Computed values

Formula	Symmetry	System	experimental value	Functional	Result
rhombohedral zinc chloroborate boracite	-	-	-	r2SCAN, of the electrons alone, at long wavelengths	birefringence Δn 0.039; refractive index 1.760
AgBe3ScS5 (silver beryllium scandium sulfide)	R3m	-	-	HSE06	calculated lowest direct bandgap 2.92 eV
Ta2AlC MAX phase	P63/mmc	-	-	r2SCAN+rVV10, from the Fermi surface	direction-averaged plasma frequency 5.04 eV
La2InAlH12 (lanthanum indium aluminum hydride)	R-3	temperature: 300, bands: hse06, carriers: holes, doping: 19	-	strained cells' levels (r2SCAN, without spin-orbit coupling)	deformation potential E_def of the valence band 1.2 eV
hexagonal gallium(II) sulfide	-	-	density = 3.86 g/cm³ (298 K)	r2SCAN	density ρ 3.75 g/cm^3; energy relative to competing phases -99 meV/atom
LiBiOI2	P4/nmm	-	-	HSE06	calculated VBM–CBM gap 2.1 eV
KTh2Se6	I4/mmm	-	-	r2SCAN+rVV10, from the optical spectrum	Drude plasma energy ħω_p 4.39 eV
HfSnTe4 (hafnium tin telluride)	Pmn2_1	-	-	r2SCAN+rVV10	volume 34 Å^3/atom
Ca2IrH5 (calcium iridium hydride)	I4mm	-	-	r2SCAN	maximum zone-center phonon frequency without the nonanalytic correction 2037 cm⁻¹; lowest optic-mode frequency ω_opt,min 153 cm⁻¹; vibrational frequency of hydrogen moving in phase with its own copies 1209 cm⁻¹
RbTiF5	C2/m	-	-	r2SCAN	static relative permittivity 17
CaLa3Zn4Te2 (calcium lanthanum zinc telluride)	R-3m	-	-	r2SCAN	largest local moment 0.11 Bohr magnetons; μ0M 0.05 T; Fermi-level spin polarization magnitude 5 %; lowest energy among non-FM spin configurations, referenced to FM 17 meV per magnetic atom
LiBa2AlS4 (lithium barium aluminum sulfide)	P2_1/m	-	-	r2SCAN+rVV10	electron band mass 0.50 m_0
CsCaLaTe3 (cesium calcium lanthanum telluride)	Cmcm	-	-	r2SCAN	net magnetization 0.0 Bohr magnetons per atom
KLiBeF4 (potassium lithium beryllium fluoride)	P6_3	-	-	r2SCAN	ε∞ 1.80
C40 tantalum digermanide	-	element: Ta	-	r2SCAN+rVV10	Ta EFG Vzz 5.03 10²¹ V/m²; field-gradient asymmetry (Vxx − Vyy)/Vzz at the Ta nucleus 0.55; ¹⁸¹Ta quadrupolar coupling constant CQ 385.86 MHz; highest ¹⁸¹Ta NQR frequency 80.07 MHz
Sr-Mg compound SrMg5	P6/mmm	-	-	r2SCAN	formation enthalpy -0.1 eV atom⁻¹
chalcopyrite zinc germanium nitride	-	-	ZnGeN2 (Pna21): band gap = 3.2 eV (powder, diffuse reflectance at room temperature)	an optimally tuned hybrid with spin-orbit coupling	calculated VBM–CBM gap 3.2 eV
ScHfNiRh5	P4/mmm	-	-	r2SCAN	density ρ 11.38 g/cm^3; cohesion energy 5.94 eV atom⁻¹; DOS at the Fermi level 0.878 per eV per atom
Li3Cu2P2	P-4m2	-	-	r2SCAN	net magnetization 0.0 Bohr magnetons per atom
TlSbO3	R-3	-	-	a calculation of effective masses (r2SCAN on HSE06's structure, without spin-orbit coupling)	effective hole mass mh* along the direction of smallest mass 0.47 m_0; effective hole mass mh* along the direction of largest mass 2.64 m_0; VB1–VB2 splitting at the VBM 1.17 eV; minimum interband spacing to the next-higher band over near-edge electron states 2.33 eV; smallest separation ΔE_min to the next band for near-edge hole states 1.00 eV
Si8BSb	I-4	-	-	r2SCAN	calculated VBM–CBM gap 0.5 eV
MgZnNBr	Cmcm	temperature: 300	-	Boltzmann equation in PET-MAD, on a structure that the potential relaxed and DFT didn't	off-diagonal share of the lattice thermal conductivity at 300 K in an MLIP-based BTE calculation 5 %; relative weight of the four-phonon channel in the scattering of phonons that carry heat, from MLIP-based Boltzmann transport at 300 K 18 %; MFP below which phonons contribute 50% of κ_lat at 300 K (ML potential, BTE) 8.9 nm
NaSrSb (sodium strontium antimonide)	Pnma	-	-	r2SCAN+rVV10	static relative permittivity 15
Ba2SeS	R-3m	-	-	HSE06	calculated VBM–CBM gap 2.9 eV
NaBeSb (sodium beryllium antimonide)	P6_3/mmc	-	-	HSE06, of the electrons alone, at long wavelengths	birefringence Δn 0.455; refractive index 2.904
Pd5As	C2/m	-	Pd5As (C2): volume = 14.81 Å³/atom (diffraction)	r2SCAN	volume 15 Å^3/atom
CuZr3Te6 (copper zirconium telluride)	C2/m	-	-	PBEsol	volume 28 Å^3/atom
Sr2O(CO3)	Amm2	-	-	LDA	net magnetization 0.0 Bohr magnetons per atom
Bi2ThB2O8	R-3m	-	-	HSE06 with spin-orbit coupling	Eg,dir − Eg (HSE06+SOC) 0.09 eV; SOC-induced band gap narrowing (HSE06) 0.61 eV
bismuth selenoiodide	P2/m	-	BiSeI (Pnma): density = 7.16 g/cm³ (298 K, X-ray)	r2SCAN+rVV10	density ρ 6.35 g/cm^3; cohesion energy 2.67 eV atom⁻¹
V2AuC (vanadium gold carbide)	P6_3/mmc	-	-	r2SCAN	electron-phonon resistivity at 300 K 18 micro-ohm cm
wurtzite zinc sulphide	-	temperature: 300, bands: hse06, carriers: holes, doping: 19	-	r2SCAN's bands fitted to HSE06's (with spin-orbit coupling)	band gap used in the calculation (HSE06 with spin-orbit coupling) 3.33 eV